When LaCo4P12 (Im-3) is calculated with DFT (r2SCAN), the calculated band-gap energy is 0.00 eV.
We ran r2SCAN+rVV10 on LiBaCuSnS4 (I-4) and found that its calculated band-gap energy is 1.42 eV.
We ran hybrid DFT (HSE06) on GeSi (P3112) and found that its calculated band-gap energy is 1.92 eV. In experiments on Si0.5Ge0.5 (alloy, amorphous), the optical gap is 1.45 eV (film, hydrogenated a-Si,Ge:H, about 50 at.% Ge, glow discharge, Tauc plot).
When KZn2ScSe4 (P-3m1) is calculated with hybrid DFT (HSE06), the calculated band-gap energy is 2.36 eV.
When Ga2SiO4 (Pna21) is calculated with hybrid DFT (HSE06), the calculated band-gap energy is 3.41 eV.
When Co3Ir (P21/m) is calculated with DFT (r2SCAN), the calculated band-gap energy is 0.00 eV.
We ran r2SCANh on Cs8PtSn7I8O48 (P312) and found that its calculated band-gap energy is 3.46 eV.
When KYHgTe3 (Cmcm) is calculated with hybrid DFT (HSE06), the calculated band-gap energy is 1.64 eV.
We ran r2SCAN+U+rVV10 on W3MoO12 (P-1) (spin-unpolarized) and found that its calculated band-gap energy is 2.22 eV.
We ran DFT (r2SCAN) on SrThSc2PtGeN (P4/nmm) and found that its calculated band-gap energy is 0.00 eV.
When α-vanadium pentoxide (Pmmn) is calculated with hybrid DFT (HSE06), the calculated band-gap energy is 3.33 eV. When V2O5 (Pmmn) is measured, the optical gap is 2.2 eV (orthorhombic, single crystal, optical absorption edge).
We ran DD-r2SCANH with spin-orbit coupling on BaAl2O4 (P6322) and found that its calculated band-gap energy is 7.42 eV. Measurements on BaAl2O4 (P63) find an optical gap of 6.5 eV (roughly, at 10 K, by ultraviolet excitation spectroscopy, on a powder).